## Sc4Ag2CuAl (space group R-3m)
r2SCAN+SOC results
average volume per atom: 19.1 Å³/atom

## ordered Mo0.25W0.75Te2 (space group Imm2)
r2SCAN+rVV10 results
average volume per atom: 25.8 Å³/atom

## Zn3HfSnO7 (space group I4mm)
MACE-MPA-0 (machine-learned potential) results
minimum optical phonon frequency ω_min at the Γ point (imaginary modes negative): -244.6 cm⁻¹

## C4H3F2N (space group Pbca), at 1 GPa
PET-OMat-S+D3(BJ) (machine-learned potential) results
average volume per atom: 10.0 Å³/atom
measured: C4H3F2N (Pbca) at ambient pressure: volume 10.40 Å³/atom (120 K, diffraction)

## YOs3B2 (space group P6/mmm)
PBEsol results
density of states within about 0.2 eV of the Fermi energy: 0.528 states/eV per atom
VRH shear modulus G: 134.2 GPa
polycrystalline Young's modulus (Hill): 346.4 GPa
elastic tensor component C11: 435.2 GPa
elastic tensor component C12: 213.6 GPa
elastic tensor component C13: 182.0 GPa

## Rb2TeBr2Cl2I2 (space group C2/m), -4.5% uniaxial strain along [010]
MN12-SX results
calculated electronic band gap: 2.39 eV

## Cs3SF (space group Pm-3m), on the lattice of Rb3SF
HSE06 results
calculated electronic band gap: 3.54 eV

## 1T-NbS2, at 0.5 GPa
GFN1-xTB (tight binding) results
average volume per atom: 15.2 Å³/atom